DFT results

According to DFT-PBEsol, hexagonal Al2Fe3Si in P63/mmc has a lowest ω_opt(Γ) (< 0 if imaginary) of 118.7 cm⁻¹. At the DFT-r2SCAN level, La2NiN2 in Fmmm shows a Debye characteristic temperature from elastic data of 359.3 K. According to DFT-HSE06, triclinic Sn2Pb5Se6Te in P1 has a calculated largest energy gap near the Fermi level of 0.334 eV and a calculated E_LUMO − E_HOMO of 0.334 eV. At the DFT-r2SCAN level, Cu_Nb (q = 0) in cubic Cu4PdNb in F-43m (24-atom supercell, elemental reference states) shows an E_f of 0.76 eV. At the DFT-HSE06 level, the (11-20) facet of rhombohedral Al2NiSr in R3m (8.4 Å slab) (remark: doubtful) shows an electronic density of states near the Fermi level (within about 0.2 eV) of 0.401 states/eV per atom. At the rVV10 level, I_Te in trigonal MoSnSe3Te in P3m1 (1 out of 4) shows an electronic density of states near the Fermi level (within about 0.4 eV) of 0.450 states/eV per atom. According to DD-RSH-CAM, Sc substituting for Zr in ZrNb3O6 in R-3 (1 in 4) has a calculated largest energy gap near the Fermi level of 1.148 eV, a calculated E_LUMO − E_HOMO of 1.039 eV, a net spin magnetisation per cell of 1 μB and a largest atomic spin magnetic moment of 0.173 μB. According to DFT-r2SCAN, cubic ordered Hf0.5Zr0.5Fe2 in F-43m has an electronic density of states near the Fermi level (within about 0.4 eV) of 0.527 states/eV per atom, a spin polarization ratio near the Fermi energy of 0.68 % and a largest atomic spin magnetic moment of 2.408 μB. According to DFT-PBEsol, cubic IrCrVSi in F-43m has a calculated band gap of 0.00 eV. According to DFT-PBEsol, tetragonal Au3V2 in P4/nmm (remark: not the ground state) has an electronic density of states near the Fermi level (within about 0.4 eV) of 0.987 states/eV per atom, a spin polarization ratio near the Fermi energy of 32.38 % and a largest atomic spin magnetic moment of 1.516 μB. At the DFT-PBEsol level, the (100) facet of orthorhombic Sn2Au2CuAg in Immm (6.0 Å slab) shows a surface energy of 0.86 J/m^2. According to PBEsol+DMFT, tetragonal Al2Fe3Ti in P4/mmm has a calculated band gap of 0.00 eV. At the PBEsol+SOC level, a neutral O vacancy (site 3 of 5) in BaUSi2O8 in Cmcm (24-atom cell) (remark: doubtful: the moment doesn't fit the electron count, so bands are partly filled on this k-mesh) shows a net spin magnetisation per cell of 1.6 μB, a largest atomic spin magnetic moment of 1.333 μB and a largest orbital moment magnitude on any atom of 1.916 μB. At the MS0 level, the (110) surface of CaInN in P4/nmm (10.2 Å film) (remark: doubtful: it includes the strain energy of another functional's geometry) shows a surface energy of 0.50 J/m^2. According to PBEsol+SOC, the (001) facet of tetragonal CeSF in P4/nmm (13.8 Å slab) has a calculated band gap of 0.00 eV. As measured, bulk CeSF (P4/nmm) has a band gap of 2.08 eV (optical absorption edge). At the rev-vdW-DF2 level, the (100) facet of orthorhombic CdPb4S5 in Immm (8.2 Å slab) (remark: doubtful: it includes the strain energy of another functional's geometry) shows a surface energy of 0.49 J/m^2.